Computed values

Ba2MnIrO6 (Fm-3m) | r2SCAN+U | band-gap shift per unit pressure: -43.6 meV/GPa | calculated derivative of the band gap with respect to ln V: 5.75 eV | calculated change in the smallest direct energy gap per unit volumetric strain: 6.57 eV | fractional change in magnetic moment per fractional change in volume: 0.39 | inverse volume compressibility: 132 GPa
Ge2TeSe (R3m) | r2SCAN+rVV10 | band-gap shift per unit pressure: -87.8 meV/GPa | calculated derivative of the band gap with respect to ln V: 2.31 eV | calculated change in the smallest direct energy gap per unit volumetric strain: 1.70 eV | inverse volume compressibility: 26.3 GPa; vs lab value: Ge2TeSe (alloy, R3m): bulk modulus = 43 GPa (synchrotron powder XRD in a diamond anvil cell)
Ag3TeF7 (Cmc21) | DFT (r2SCAN) | band-gap shift per unit pressure: -69.2 meV/GPa | calculated derivative of the band gap with respect to ln V: 1.73 eV | inverse volume compressibility: 25.0 GPa
La3Nb2N5Se2 (I4/mmm) | DFT (r2SCAN) | band-gap shift per unit pressure: -15.6 meV/GPa | calculated derivative of the band gap with respect to ln V: 1.77 eV | calculated change in the smallest direct energy gap per unit volumetric strain: 1.77 eV | inverse volume compressibility: 114 GPa
Cu2Ti3Nb(PO4)6 (R3) | r2SCAN+U | band-gap shift per unit pressure: -6.2 meV/GPa | calculated derivative of the band gap with respect to ln V: 0.72 eV | calculated change in the smallest direct energy gap per unit volumetric strain: 0.53 eV | inverse volume compressibility: 116 GPa
Ag2ZrTeO6 (R-3) | DFT (r2SCAN) | band-gap shift per unit pressure: 23.8 meV/GPa | calculated derivative of the band gap with respect to ln V: -4.24 eV | calculated change in the smallest direct energy gap per unit volumetric strain: -4.31 eV | inverse volume compressibility: 178 GPa
boralsilite (Al16Si2B6O37) | DFT (r2SCAN) | band-gap shift per unit pressure: 29.0 meV/GPa | calculated derivative of the band gap with respect to ln V: -4.79 eV | calculated change in the smallest direct energy gap per unit volumetric strain: -4.58 eV | inverse volume compressibility: 165 GPa
tungstia (Im-3) | DFT (r2SCAN) | band-gap shift per unit pressure: 144 meV/GPa | calculated derivative of the band gap with respect to ln V: -6.53 eV | calculated change in the smallest direct energy gap per unit volumetric strain: -6.43 eV | inverse volume compressibility: 45.3 GPa; vs lab value: WO3 (P21/c): bulk modulus = 27 GPa
PtSi64 (P-43m) | DFT (r2SCAN) | band-gap shift per unit pressure: -9.3 meV/GPa | calculated derivative of the band gap with respect to ln V: 0.91 eV | inverse volume compressibility: 97.3 GPa
calcium tellurate (P2/c) | DFT (r2SCAN) | band-gap shift per unit pressure: 38.5 meV/GPa | calculated derivative of the band gap with respect to ln V: -4.07 eV | calculated change in the smallest direct energy gap per unit volumetric strain: -4.07 eV | inverse volume compressibility: 106 GPa
Cu2ZnSiSe2S2 (Fmm2) | DFT (r2SCAN) | band-gap shift per unit pressure: 57.2 meV/GPa | calculated derivative of the band gap with respect to ln V: -4.53 eV | calculated change in the smallest direct energy gap per unit volumetric strain: -4.53 eV | inverse volume compressibility: 79.2 GPa
CoRh2O4 (Fd-3m) | r2SCAN+U | band-gap shift per unit pressure: 4.4 meV/GPa | calculated derivative of the band gap with respect to ln V: -0.88 eV | calculated change in the smallest direct energy gap per unit volumetric strain: -1.03 eV | fractional change in magnetic moment per fractional change in volume: 0.11 | inverse volume compressibility: 201 GPa
Cd2Ge2As3P (C2) | r2SCAN+rVV10 | band-gap shift per unit pressure: 87.8 meV/GPa | calculated derivative of the band gap with respect to ln V: -5.89 eV | calculated change in the smallest direct energy gap per unit volumetric strain: -5.89 eV | inverse volume compressibility: 67.0 GPa
Pr3Si2S8Br (C2/c) | DFT (r2SCAN) (remark: 4f levels left out) | band-gap shift per unit pressure: -15.9 meV/GPa | calculated derivative of the band gap with respect to ln V: 0.79 eV | calculated change in the smallest direct energy gap per unit volumetric strain: 1.17 eV | inverse volume compressibility: 49.5 GPa
La7Mo7O30 (R-3) | r2SCAN+U | band-gap shift per unit pressure: -20.6 meV/GPa | calculated derivative of the band gap with respect to ln V: 2.33 eV | calculated change in the smallest direct energy gap per unit volumetric strain: 2.33 eV | fractional change in magnetic moment per fractional change in volume: 0.06 | inverse volume compressibility: 113 GPa
SnV(PO4)2 (P21/m) | r2SCAN+U | band-gap shift per unit pressure: 2.9 meV/GPa | calculated derivative of the band gap with respect to ln V: -0.16 eV | calculated change in the smallest direct energy gap per unit volumetric strain: -0.13 eV | fractional change in magnetic moment per fractional change in volume: -0.01 | inverse volume compressibility: 54.6 GPa
copper monobromide (P63/mmc) | DFT (r2SCAN) | band-gap shift per unit pressure: 27.2 meV/GPa | calculated derivative of the band gap with respect to ln V: -0.60 eV | calculated change in the smallest direct energy gap per unit volumetric strain: -0.60 eV | inverse volume compressibility: 21.9 GPa; vs lab value: CuBr (zincblende, F-43m): bulk modulus = 39 GPa
Sr3Ga3Ge2SbO14 (P321) | DFT (r2SCAN) | band-gap shift per unit pressure: 54.9 meV/GPa | calculated derivative of the band gap with respect to ln V: -5.81 eV | calculated change in the smallest direct energy gap per unit volumetric strain: -5.34 eV | inverse volume compressibility: 106 GPa
Ruddlesden–Popper K2SrTa2O7 | DFT (r2SCAN) | band-gap shift per unit pressure: 6.4 meV/GPa | calculated derivative of the band gap with respect to ln V: -0.66 eV | calculated change in the smallest direct energy gap per unit volumetric strain: 0.63 eV | inverse volume compressibility: 103 GPa
KSb2F7 (P21/c) | r2SCAN+rVV10 | band-gap shift per unit pressure: -6.3 meV/GPa | calculated derivative of the band gap with respect to ln V: 0.17 eV | inverse volume compressibility: 26.2 GPa
Er2SiO4S (Cmce) | DFT (r2SCAN) (remark: 4f levels left out) | band-gap shift per unit pressure: -0.4 meV/GPa | calculated derivative of the band gap with respect to ln V: 0.05 eV | calculated change in the smallest direct energy gap per unit volumetric strain: -0.18 eV | inverse volume compressibility: 131 GPa
Ba3Sc2MoO9 (P-3m1) | DFT (r2SCAN) | band-gap shift per unit pressure: -5.6 meV/GPa | calculated derivative of the band gap with respect to ln V: 0.79 eV | calculated change in the smallest direct energy gap per unit volumetric strain: 1.36 eV | inverse volume compressibility: 142 GPa
Ba2Ta2O7 (Imma) | DFT (r2SCAN) | band-gap shift per unit pressure: 11.3 meV/GPa | calculated derivative of the band gap with respect to ln V: -1.76 eV | inverse volume compressibility: 156 GPa
CaYCuSe3 (P21/m) | DFT (r2SCAN) | band-gap shift per unit pressure: -28.4 meV/GPa | calculated derivative of the band gap with respect to ln V: 1.50 eV | calculated change in the smallest direct energy gap per unit volumetric strain: 1.10 eV | inverse volume compressibility: 53.0 GPa